DFT results

Task: estimate the DFT (PBEsol) result for CrRh3 [Pm-3m].
Answer: net spin moment 0.29 Bohr magnetons per atom

Q: What does r2SCAN meta-GGA give for Ag3Bi [Pmmn] (on the lattice of Ag3Sb) (remark: without LO-TO splitting)?
A: The highest-frequency Γ mode without LO–TO splitting is 141 cm^-1.

Task: estimate the HSE12 result for Al₂TlCo₃ [P4/mmm] (in the unit cell of Co₃GeAl₂).
Answer: computed electronic band gap 0.00 eV

Task: estimate the PET-OMAD-S (machine-learned potential) result for Ga₂Ag₂SSe₃ [C2].
Answer: highest Γ-point phonon frequency of the simulation cell 326.3 cm^-1

Q: What does DFT (PBEsol) give for AlCuNb [P4/nmm]?
A: The lowest Γ-point phonon frequency excluding acoustic modes (imaginary reported as negative) is 102.1 cm^-1.

Q: What does r2SCAN meta-GGA give for Hg₂Zn₂Se₃Te [P3m1]?
A: The lowest Γ-point phonon frequency excluding acoustic modes (imaginary reported as negative) is 17.31 cm^-1.

Q: What does HSE06+D3(BJ) give for LaIBr2 [Cmc21]?
A: The computed direct band gap is 3.569 eV.

Task: estimate the r2SCAN meta-GGA result for Fe₂TlNaSe₄ [C2] (in the unit cell of NaTlFe₂S₄) (remark: doubtful: it relaxed to a cell whose proportions differ from the given one's by over 8%; without LO-TO splitting).
Answer: highest-frequency Γ mode without LO–TO splitting 325 cm^-1

Task: estimate the r2SCAN meta-GGA result for Mg2ZrS4 [C2/m].
Answer: static dielectric constant 23.8

Q: What does r²SCAN+rVV10 give for ReSeTe [P3m1]?
A: The density of states N(E) averaged over approximately EF ± 0.2 eV is 0.680 states/eV per atom and the mean Fermi velocity ⟨vF⟩ is 3.821 10⁵ m/s.

Q: What does HSE06 hybrid DFT give for Ru₃Ni₃Co₂ [Immm] (remark: doubtful)?
A: The formation energy per atom is 0.03 eV/atom.

Q: What does PET-MAD-S 1.6 (machine-learned potential) give for Au₄CuY [R3m]?
A: The lowest Γ-point phonon frequency excluding acoustic modes (imaginary reported as negative) is 32.97 cm^-1.

Task: estimate the M08-SO result for tungsten dichloride dioxide (WO₂Cl₂) [Pmc2₁] (ε_biax = -3% in the (100) plane).
Answer: computed electronic band gap 5.27 eV
Measurements on unstrained WO2Cl2 (Cc) find a band gap of 2.8 eV (UV-vis diffuse reflectance).

Task: estimate the DFT (PBEsol) result for Mo2RuIr5Al4 [I4/mmm] (+1.6% uniaxial strain along [100]).
Answer: lowest Γ-point phonon frequency excluding acoustic modes (imaginary reported as negative) 99.13 cm^-1

Q: What does r²SCAN0 give for K₅H₄F [R3̄m] (shear strain of +2.4% between the [0001] and [112̄0] directions)?
A: The computed electronic band gap is 5.48 eV.

Task: estimate the DFT (PBEsol) result for Rb2AuCuSe2 [C2/m] (+2% uniaxial strain along [100], other dimensions held).
Answer: static dielectric constant 8.8

Q: What does r2SCAN meta-GGA give for BaMgIn3 [I-4m2] (+0.5% biaxial strain in the (001) plane)?
A: The cell volume per atom is 29.7 Å3/atom.

Q: What does r2SCAN meta-GGA give for Hf₄TeSe₃ [C2]?
A: The formation energy per atom is -1.12 eV/atom.

Task: estimate the HSE06 hybrid DFT result for Sr₄SbPBr₂ [I4̄m2].
Answer: highest Γ-point phonon frequency of the simulation cell 254.3 cm^-1 and mixing energy relative to Sr₂SbBr and Sr₂PBr in the I41/amd structure 12.08 meV atom⁻¹

Q: What does r2SCAN meta-GGA give for B₄PAs₂Sb [R3m] (ε_biax = +0.5% in the (112̄0) plane)?
A: The cell volume per atom is 14.4 Å3/atom.

Q: What does HSE06 hybrid DFT give for Cd₃ZnTe₄ [Amm2] (remark: doubtful: it includes the strain energy of another functional's geometry)?
A: The mixing energy relative to ZnTe and CdTe in the P42/mnm structure is 9.822 meV atom⁻¹.

Task: estimate the r2SCAN meta-GGA result for AlGa₄InSb₆ [P3m1] (under uniaxial strain of -4.5% in the [112̄0] direction, other dimensions fixed) (remark: without LO-TO splitting).
Answer: highest-frequency Γ mode without LO–TO splitting 337 cm^-1

Q: What does MACE-MPA-0 (machine-learned potential) give for FeCrNb₂ [Fm3̄m]?
A: The longitudinal acoustic velocity (polycrystalline average) is 5.879 km s⁻¹, the speed of sound (shear waves, polycrystal) is 2.620 km s⁻¹ and the ΘD (elastic) is 360.0 K.

Q: What does r2SCAN meta-GGA give for Nb6VPt [Pm-3]?
A: The cell volume per atom is 17.3 Å3/atom.

Q: What does BLYP give for MgBa₂Se₂Cl₂ [I4/mmm]?
A: The formation energy per atom is -2.05 eV/atom.

Q: What does HISS give for MnBaPF [P4/nmm]?
A: The maximum site-projected spin moment is 4.563 Bohr magnetons.

Q: What does DFT (PBEsol) give for damiaoite (In₂Pt) (shear strain of +4.5% between the [110] and [001] directions)?
A: The lowest Γ-point phonon frequency excluding acoustic modes (imaginary reported as negative) is 132.6 cm^-1.

Task: estimate the HSE06 hybrid DFT result for NbTiY₂Si₂ [P4̄m2].
Answer: spin polarization ratio near the Fermi energy 40.95 % and maximum site-projected spin moment 0.352 Bohr magnetons

Q: What does HSE06+BSE give for palmierite-type Nb₂Ba₃O₈?
A: The lowest direct exciton binding energy is 1.218 eV, the spectral position of the lowest-energy bright exciton is 5.087 eV and the refractive index at λ = 589 nm from the Bethe–Salpeter equation is 1.994.

Q: What does mBEEF give for ZrAgZn2 [Fm-3m]?
A: The density of states N(E) averaged over approximately EF ± 0.2 eV is 0.439 states/eV per atom and the mean Fermi velocity ⟨vF⟩ is 5.280 10⁵ m/s.

Task: estimate the r2SCAN meta-GGA result for NaLa2TaO6 [P21/c].
Answer: average distance between each O atom and its closest neighbour 1.993 Å

Task: estimate the HSE06 hybrid DFT result for LaAuSb2 [P4/nmm] (remark: without LO-TO splitting).
Answer: highest-frequency Γ mode without LO–TO splitting 156 cm^-1